Compound; Space group; Case; experimental value; Theory; Mean atomic volume [A^3/atom]
Lu1 Pr1 Se3; Cmcm, no. 63; -; volume 25.67 Å³/atom (193 K, diffraction); PBEsol; 25
TiHfMn4; P-3m1; -; -; SevenNet-0 (machine-learned potential); 13
Mn1 Pt4 Zn3; Pmmm, no. 47; -; -; HSE06; 15
TiV4Nb; F-43m; -; -; PBEsol; 15
In4BNAs4; R3m; -; -; PBEsol; 22
C12 F8 N4 S2; C2/m, no. 12; at 3 GPa; -; r²SCAN+D3(BJ); 11
C22H12N2O2S; P-1, no. 2; at 4 GPa; C22H12N2O2S (P-1) at ambient pressure: volume 10.21 Å³/atom (173 K, diffraction); HSE06+D3(BJ); 8
Ti8FeCo3In4; P1; -; -; r²SCAN+rVV10; 16
Ba3SrTa2O9; P63/m; -; volume 16.35 Å³/atom (diffraction); MACE-MPA-0 (machine-learned potential); 17
Ba3 Cr1 O9 Ta2; P-3m1, no. 164; +2% uniaxial strain along [0001]; -; PBEsol; 13
Al2 O5 Sn1; Pnnm, no. 58; -; -; r²SCAN; 13
HfZnMn; I4mm; -; -; PBEsol; 15
ordered AlSe0.5S0.5; P2_1/m, no. 11; -; -; r²SCAN+D3(BJ); 23
C13H6F4O4Se; P2_12_12_1, no. 19; -; -; r²SCAN+D3(BJ); 11
Cd2Pb3Sn3S8; Pmm2; +0.5% uniaxial strain along [100]; -; PBEsol; 23
Ti3RuZn2; P4/mmm; +2% uniaxial strain along [001]; -; PBEsol; 15
Co1 Fe2 Ni4 Pt1; P4/mmm, no. 123; -; -; PBEsol; 11
C4H8I4Sn; P-421c; at 4.5 GPa; C4H8I4Sn (P-421c) at ambient pressure: volume 19.25 Å³/atom (298 K, diffraction); CHGNet 0.3.0+D3(BJ) (machine-learned potential); 14
silver antimony telluride; Cmmm, no. 65; -; AgSbTe2 (P4/mmm): volume 27.91 Å³/atom (293 K, diffraction); PET-MAD-S 1.6 (machine-learned potential); 28
lithium oxide; Pnma, no. 62; -1.5% uniaxial strain along [001]; unstrained Li2O (Fm-3m): volume 8.26 Å³/atom (diffraction); PET-MAD-S 1.6+D3(BJ) (machine-learned potential); 7
K2BaPtO4; I-4m2; +2% biaxial strain in the (001) plane; -; BEEF-vdW; 19
Pb7 Se3 Te4; R-3m, no. 166; R-3m order with 14% unlike pairs; -; PBEsol; 31
S1 Sn1 Te1; F-43m, no. 216; -; -; TM; 28
demicheleite-(Br) (bismuth sulfobromide); -; -; volume 26.00 Å³/atom (diffraction); rev-vdW-DF2; 28